Computed values

tetragonal Pt4Ni6LiAu (space group I4/mmm) by DFT-r2SCAN (remark: doubtful) → V/N 13.0 Å3/atom
alpha-tungsten diphosphide, +1.5% [100] uniaxial strain by PET-MAD-S 1.6 (machine-learned potential) → V/N 14.8 Å3/atom; vs experimental value: unstrained WP2 (C2/m): volume = 14.60 Å³/atom (diffraction)